compound & symmetry & system & lab value & theory & remark & result \\
\hline
Al4SiC4 & P63mc & +1.5% uniaxial strain along [11-20] & unstrained Al4SiC4 (P63mc): volume 11.20 Å³/atom (298 K, diffraction) & PET-OMat-S (machine-learned potential) & - & atomic volume 11.5 Å3/atom \\
Mg2Cd3Se2Te3 & R3m, no. 160 & - & - & DFT (r2SCAN) & - & mass density 4.821 g/cc; mean nearest-neighbor separation 2.707 Å; a 4.491 Å; lattice constant c 54.82 Å; avg. NN distance at the Mg site (4 neighbors) 2.747 Å \\
PtAgCaGe2 & I-4m2, no. 119 & - & - & PET-OMAD-S (machine-learned potential) & without LO-TO splitting & ω_max(Γ) 256 cm-1 \\
InNi2Pd & P4/mmm, no. 123 & - & - & DFT (PBEsol) & - & formation enthalpy -0.17 eV atom⁻¹ \\
Pt4Si3Ge & Pm, no. 6 & - & - & AM05 & - & calculated VBM–CBM gap 0.00 eV \\
SiGe & Amm2, no. 38 & +4.5% shear strain between [100] and [001] & Si0.5Ge0.5 (diamond-type random alloy, Fd-3m): highest zone-centre phonon 490 cm⁻¹ (film, 300 K, Raman scattering) & DFT (PBEsol) & without LO-TO splitting & ω_max(Γ) 474 cm-1 \\
CdSr2Se3 & Immm, no. 71 & - & - & r²SCAN+D3(BJ) & without LO-TO splitting & ω_max(Γ) 172 cm-1 \\
WSe3 & Im-3, no. 204 & -2% biaxial strain in the (001) plane & - & HISS & - & calculated VBM–CBM gap 0.00 eV \\
Ir2Y2Mg & Immm, no. 71 & at 1.5 GPa & - & DFT (r2SCAN) & - & atomic volume 20.6 Å3/atom \\
Ca2Ti2SnO8 & C2/m & - & - & MACE-MPA-0 (machine-learned potential) & - & formation enthalpy -2.95 eV atom⁻¹ \\
MgS2O6 & R3, no. 146 & - & - & optB88-vdW & - & calculated minimum direct energy gap 5.127 eV \\
ZrGe2O6 & P-31m, no. 162 & +6.75% shear strain between [11-20] and [0001] & - & r²SCAN+D3(BJ)-ATM & without LO-TO splitting & ω_max(Γ) 809 cm-1 \\